DFT (PBEsol) gives kesterite Cu₂ZnSnSe₄ (remark: without LO-TO splitting) a highest Γ-point phonon frequency of 222 1/cm. Measurements on it find a highest zone-centre phonon of 236 cm⁻¹ (powder, Raman).
DFT (PBEsol) predicts that AlScCu₂O₂Te₂ (#99) (remark: without LO-TO splitting) has a highest Γ-point phonon frequency of 560 1/cm.